Calculated properties

| Crystal | Symmetry | Case | Method | Remark | Total magnetic moment per atom [Bohr magnetons per atom] | measured |
|---|---|---|---|---|---|---|
| orthorhombic S4 V1 W1 | No. 38 | - | BEEF-vdW | - | 0.2 | - |
| monoclinic B4 Fe1 Mn1 Re2 | No. 6 | - | r²SCAN | - | 0.7 | - |
| tetragonal Cu2 Mn1 Se4 Si1 | No. 121 | biaxial ε∥ = -0.8%, (001) plane | M06-SX | - | 0.6 | - |
| orthorhombic Cl3 F1 Rb2 V1 | No. 71 | uniaxial [001] strain of +0.8% | PBE0-1/3 | not the ground state | 0.4 | - |
| tetragonal Au2 Co1 Sc3 | No. 123 | - | HSE06 | - | 0.2 | - |
| tetragonal Co2 Cr1 S4 | No. 111 | - | N12-SX | - | 0.6 | - |
| NaMnCl3 | R-3 | -1.5% biaxial strain in the (11-20) plane | LDA | - | 1.0 | - |
| cubic Ir1 Ru1 | No. 221 | - | HSE06 | - | 1.6 | - |
| Heusler FeCo2Ge | No. 225 | uniaxial [110] strain of -1.2% | MS-PBEl | - | 1.5 | unstrained FeCo2Ge (full-Heusler, Fm-3m): saturation moment per atom 1.385 μB |
| NbMn4In | F-43m | - | LDA | - | 0.4 | - |
| cubic Cu4 In1 Nb1 | No. 216 | - | HISS | - | 0.3 | - |
| hexagonal iron germanide | No. 191 | uniaxial [1-100] strain of -2.4% | rev-vdW-DF2 | - | 0.7 | unstrained FeGe (B20, P213): saturation moment per atom 0.5 μB (bulk, field-saturated helimagnet) |
| Ni2In | Fd-3m | on the lattice of Cu2In | r²SCAN+rVV10 | - | 0.2 | - |
| Fe2SnPb | Imm2 | - | PBEsol | - | 1.0 | - |
| cubic Al1 Co1 Rh1 Zr1 | No. 216 | - | rev-vdW-DF2 | not the ground state | 0.2 | - |
| SrMoF6 | P312 | +1.6% biaxial strain in the (11-20) plane, other dimensions held | AM05 | - | 0.2 | - |
| orthorhombic Ba3 Mn2 O5 | No. 71 | in the unit cell of Ba3Cu2O5 | PBEsol | - | 0.7 | - |
| YMn2Ga2C | P4/mmm | -2% uniaxial strain along [100] | r²SCAN | - | 0.9 | - |
| cubic Au3 Cr1 | No. 221 | - | LDA | - | 1.1 | - |
| rhombohedral Ge4 Mn1 S2 Se3 | No. 160 | - | r²SCAN | not the ground state | 0.5 | - |
| cubic As1 Ni1 Sc1 | No. 216 | in the unit cell of ScPdAs | SCAN | - | 0.0 | - |
| tetragonal Ba1 Ni2 O7 Pb2 | No. 139 | - | HISS | not the ground state | 0.3 | - |
| tetragonal Co2 Ni1 Pt1 | No. 123 | - | HISS | - | 1.4 | - |
| cubic Fe1 O1 Sc3 | No. 221 | under biaxial strain of -1.5% in the (111) plane, other dimensions fixed | AM05 | - | 0.2 | - |